Simulation summary

Compound	Symmetry	Case	Method	Remark	Result	lab value
CaMgF4	Pmn21	-	HSE06@PBE	-	theoretical band gap 8.55 eV	-
platinum palladium nickel germanide PtPdNi2Ge4	Pm, no. 6	(001) in-plane biaxial strain of +0.75%	BLYP	-	density of states within about 0.2 eV of the Fermi level 0.305 states/eV per atom	-
Cs4ZrGeCl12	R-3m, no. 166	-	DFT (PBEsol)	-	mean electron mass 1.09 m_e	-
CSi7	P-43m, no. 215	-	GFN1-xTB (tight binding)	-	volume 18.9 Å³/atom	-
rock-salt PbTe	Fm-3m	-	revTPSS	-	shear modulus (Hill average) 25.30 GPa; Young's modulus (Hill average) 63.37 GPa; elastic constant C11 120.2 GPa; elastic constant C12 3.84 GPa; elastic constant C44 13.37 GPa	shear modulus = 21.1 GPa (300 K, ultrasonic pulse-echo), Young's modulus = 56.9 GPa, C11 = 107.95 GPa (single crystal, 303.2 K), C12 = 7 GPa (single crystal, 300 K), C44 = 13.43 GPa (rock salt, 300 K)
magnesium dysprosium chromium sulfide Mg2Dy3CrS8	R-3m, no. 166	-	DFT (PBE)	-	lattice constant a 7.775 Å; lattice constant c 18.74 Å	-
titanium vanadium silicide TiVSi4	F222, no. 22	(100) in-plane biaxial strain of +1%	DFT (r2SCAN)	-	volume 13.4 Å³/atom	-
titanium molybdenum nitride Ti3MoN2	C2, no. 5	-	DFT (PBE)	-	volume 12.6 Å³/atom	-
Fe-Pt compound Fe5Pt3	Im-3m, no. 229	using the Fe5Co3 cell parameters	AM05	-	density of states within about 0.2 eV of the Fermi level 1.315 states/eV per atom; spin polarisation near the Fermi level -68.25 %; largest spin moment on one atom 2.643 μB	-
Ge7C	P3m1, no. 156	-	PET-OMAD-S (machine-learned potential)	-	shear modulus (Hill average) 42.84 GPa; Young's modulus (Hill average) 108.0 GPa; elastic constant C11 127.7 GPa; elastic constant C12 49.34 GPa; elastic constant C13 39.99 GPa; elastic constant C33 166.9 GPa	-
sodium cobalt oxide	Pmmn, no. 59	-	DFT (PBEsol)	-	theoretical band gap 0.00 eV	-
ordered AlSb0.5As0.5	P-4m2, no. 115	-	DFT (PBE)	doubtful	mean electronic relative permittivity 11.35; long-wavelength refractive index (mean over directions) 3.369	-
Fe-Co-Ni compound Fe2CoNi	P2/m, no. 10	-2% uniaxial deformation along [010]	DFT (PBEsol)	-	volume 10.9 Å³/atom	-
ordered Ba0.5Ca0.5Al4	C2/m, no. 12	-	PET-OMAD-S (machine-learned potential)	doubtful	volume 21.9 Å³/atom	-
hexagonal WO3	P6/mmm	-	MACE-MPA-0 (machine-learned potential)	-	volume 15.7 Å³/atom	volume = 14.99 Å³/atom (diffraction)
Mo12NiAl3	Pmmm	-	DFT (PBE)	-	lattice constant a 4.938 Å; lattice constant b 4.946 Å; lattice constant c 9.912 Å	-
potassium chromium tin oxide KCrSn3O8	Cm, no. 8	-	DFT (r2SCAN)	-	net moment 0.23 μB/atom	-
hexagonal tungsten silicide	P6_222, no. 180	-3.6% biaxial strain parallel to (0001), zero out-of-plane strain	DFT (PBE)	doubtful: the gap is so narrow that the bands may be crossed or inverted	theoretical smallest direct gap 0.709 eV	-
BaLi4La	F-43m	-	PET-MAD-S 1.6 (machine-learned potential)	-	shear modulus (Hill average) 4.99 GPa; Young's modulus (Hill average) 13.38 GPa; elastic constant C11 20.67 GPa; elastic constant C12 10.74 GPa; elastic constant C44 5.00 GPa	-
AuSn3	I4/mmm	-	WC	-	density of states within about 0.2 eV of the Fermi level 0.464 states/eV per atom	-
SmCo2Ge2	I4/mmm	-	DFT (PBEsol)	-	volume 15.9 Å³/atom	-
trirutile cobalt(II) antimonate	-	-	DFT (r2SCAN)	-	largest spin moment on one atom 2.710 μB	ordered moment = 3.3 μB (powder, for Co, neutron diffraction)
Hf2S3Se	-	sheet, +0.75% uniaxial strain in its plane, at right angles to a shortest lattice vector	DFT (PBE)	-	lattice constant a 3.669 Å; lattice constant b 6.406 Å; mean distance to the nearest neighbour 2.572 Å; height between the outermost atoms 3.050 Å; shortest distance from S to its first shell of neighbours 2.542 Å; longest distance from S to its first shell of neighbours 2.561 Å	-
potassium lanthanum magnesium oxide KLaMg2O4	P4/mmm, no. 123	(001) in-plane biaxial strain of -1.5%	DFT (PBEsol)	-	energy relative to the unstrained cell 6.935 meV/atom; mean in-plane stress, positive in tension -5.018 GPa	-
ruthenium nickel germanide RuNiGe4	R-3m, no. 166	-	DFT (PBEsol)	-	density 7.821 g/cm³; mean distance to the nearest neighbour 2.467 Å; lattice constant a 4.057 Å; lattice constant c 20.12 Å; mean distance from the Ge site to its 10 nearest neighbours 2.727 Å	-
gallium monoselenide	C2/m, no. 12	-	rev-vdW-DF2	-	hole mass (harmonic mean over directions) 0.286 m_e	GaSe (phase not stated): hole mass = 0.5 m_e (density-of-states, approximate value, p-type, Hall constant)
sodium hexafluorobismuthate	R-3, no. 148	-	DFT (PBEsol)	-	density 4.360 g/cm³; mean distance to the nearest neighbour 2.054 Å; lattice constant a 5.452 Å; lattice constant c 15.36 Å; mean distance from the Bi site to its 6 nearest neighbours 2.018 Å	a = 5.468, c = 15.16 Å (diffraction)
trigonal trimagnesium diantimonide	-	using the Mg3Bi2 cell parameters	PET-OMAD-S (machine-learned potential)	without LO-TO splitting	top optical phonon 227 cm-1	-
Mg5Cd3S8	P-42m	-	DFT (PBEsol)	-	theoretical smallest direct gap 2.293 eV	-
La-Li-Ag compound La2Li3Ag	R-3m, no. 166	-	MACE-MPA-0 (machine-learned potential)	-	energy of formation -0.04 eV/atom	-
B2NP	Amm2, no. 38	-	rVV10	-	mean electron mass 0.48 m_e	-
2H-AgGaO2	P63/mmc	-3.6% biaxial strain in the (0001) plane	PET-MAD-S 1.6+D3(BJ) (machine-learned potential)	-	energy relative to the unstrained cell 33.93 meV/atom; mean in-plane stress, positive in tension -13.80 GPa	-